SevenNet-0 (machine-learned potential) run on Ca4Mn3Zn in Pmm2 (remark: doubtful: it relaxed to a cell whose proportions differ from the given one's by over 8%) finished: incompressibility = 21 GPa
DFT-LDA run on Pd₂CrTe₄ in C2/m, spins 90° spiral (remark: doubtful) finished: magnetization M = 0.00 Bohr magnetons per atom
rVV10 run on tetragonal CHN (remark: doubtful: two programs disagree under rVV10) finished: atomic volume = 12.7 Å³/atom
DFT (PBEsol) run on LuCo₂Ni in P4/mmm finished: calculated density = 11.03 g/cm3, mean nearest-neighbor separation = 2.614 Å, lattice parameter a = 3.697 Å, c lattice constant = 3.872 Å, average distance from the Co site to its 12 nearest neighbors = 2.656 Å
BLYP run on Ta₇In in Cmmm, at 6 GPa finished: mean density of states in a window of roughly ±0.2 eV centred on EF = 0.769 states/eV per atom
r2SCAN meta-GGA run on ZrFe₆Ge₄Si₂ in P6/mmm (remark: doubtful: this method may have relaxed the cell to another structure than the given one) finished: mean density of states in a window of roughly ±0.4 eV centred on EF = 0.477 states/eV per atom, largest on-site spin moment = 2.359 μB
r2SCAN meta-GGA run on β-CsPbBr₃, +1.2% biaxial strain in the (001) plane finished: atomic volume = 41.5 Å³/atom [observed: unstrained CsPbBr3 (Pnma): volume = 39.66 Å³/atom (293 K, diffraction)]
DFT (PBEsol) run on Ce2CuAgO2S2 in P21/m finished: lattice parameter a = 7.738 Å, cell parameter along the b axis = 3.811 Å, c lattice constant = 8.855 Å, calculated density = 6.992 g/cm3, mean nearest-neighbor separation = 2.379 Å, lattice parameter β (conventional cell) = 94.81 degrees
OFR2 run on VMn₂Ge in P4/mmm, +2.4% biaxial strain in the (100) plane, other dimensions held (remark: doubtful) finished: mean density of states in a window of roughly ±0.2 eV centred on EF = 0.549 states/eV per atom, mean Fermi speed = 2.514 10⁵ m/s, electron spin polarization in an energy window around EF = -87.69 %, largest on-site spin moment = 0.958 μB, energy relative to the unstrained structure = 19.22 meV atom⁻¹, mean biaxial stress (tension positive) = 11.27 GPa
PBE0-1/3 run on Lu₆WO₁₂ in R3̄ finished: computed lowest direct bandgap = 5.850 eV
r2SCAN+D3(BJ) run on AsS in C2/c, at 1.5 GPa finished: computed band gap = 1.64 eV [observed: AsS (realgar, P21/c) at ambient pressure: band gap = 2.5 eV]
PET-OMAD-S (machine-learned potential) run on YPtAlGe in Cmcm, -3% biaxial strain in the (001) plane finished: energy relative to the unstrained structure = 13.26 meV atom⁻¹, mean biaxial stress (tension positive) = -4.045 GPa
vdW-DF-cx run on Au8Ag3 in C2/m, -3% biaxial strain in the (001) plane finished: atomic volume = 16.8 Å³/atom
r2SCAN+D3(BJ) run on β-GaTe, at 4 GPa finished: volumetric change = -10.42 %
HSE06 hybrid DFT run on Li₂MgCdAs₂ in P4̄m2 finished: atomic volume = 20.0 Å³/atom
PET-OMAD-S+D3(BJ) (machine-learned potential) run on C₁₀H₁₆O₅ in P1 (remark: doubtful: the cell isn't fully relaxed; without LO-TO splitting) finished: highest optical phonon frequency at Γ = 3268 cm-1
DFT (PBEsol) run on SrO₂ in Pnma, +1% biaxial strain in the (010) plane (remark: doubtful: the k-points may have missed a band edge, or a crossing of bands) finished: electron band mass = 1.12 m_0
PET-OMat-S (machine-learned potential) run on V₃W₂ in C2/m finished: formation energy from the elements = -0.06 eV atom⁻¹
PBEsol+D3(BJ) run on Mg₃HgTeSe₃ in Ima2 (remark: doubtful: it includes the strain energy of another functional's geometry) finished: ΔE vs. R3m order = 2.063 meV atom⁻¹
HSE06 hybrid DFT run on V₂Pt₃ in Cmcm finished: computed band gap = 0.00 eV
DFT-LDA run on SnZnSe₂ in I4̄2d finished: atomic volume = 23.6 Å³/atom
r2SCAN meta-GGA run on Cu4AgAl5 in P4/mmm, +2.4% uniaxial strain along [110] (remark: doubtful: the cells may differ in a second way, such as a distortion that only some of them made, so their differences needn't come from the stated change) finished: lattice parameter a = 2.887 Å, c lattice constant = 16.42 Å, d_min(Cu–first shell) = 2.555 Å, longest Cu–X distance (X = first-shell neighbor) = 2.887 Å, average Poisson strain = -1.367 %
r2SCAN meta-GGA run on Sn₃Te₄ in C2/m, at 4.5 GPa finished: atomic volume = 30.3 Å³/atom
AM05 run on V4CdO10 in Amm2 (remark: doubtful: it includes the strain energy of another functional's geometry) finished: formation energy from the elements = -2.16 eV atom⁻¹
r2SCAN+D3(BJ) run on C₆Cl₄O₂ in P2₁/c (remark: without LO-TO splitting) finished: highest optical phonon frequency at Γ = 1714 cm-1 [observed: highest zone-centre phonon = 1690 cm⁻¹ (powder, FTIR absorption)]
rVV10 run on C₂₈H₁₀F₈Te₄ in P2₁/c (remark: doubtful) finished: hole conductivity effective mass (directional harmonic mean) = 2.288 m_0
DFT-LDA run on BeNi₂Si in P4/mmm finished: atomic volume = 9.6 Å³/atom
DFT (PBEsol) run on Ni₈AuAgSn₂ in P3m1 finished: formation energy from the elements = -0.02 eV atom⁻¹
DFT (PBEsol) run on MgMnSi in P4/nmm, +2.4% uniaxial strain along [001], other dimensions held finished: energy relative to the unstrained structure = 4.198 meV atom⁻¹, uniaxial stress σ (positive in tension) = 3.745 GPa
TASK run on CuHg₂GaTe₄ in I4̄ finished: hole conductivity effective mass (directional harmonic mean) = 0.088 m_0
rev-vdW-DF2 run on Hf2TeSe6 in P-31m finished: electron band mass = 0.97 m_0
HSE06 hybrid DFT run on BiTe in Fm3̄m (remark: doubtful: it includes the strain energy of another functional's geometry) finished: formation energy from the elements = -0.04 eV atom⁻¹ [observed: BiTe (P-3m1): formation enthalpy = -0.1762 eV/atom (298 K, EMF of concentration cells)]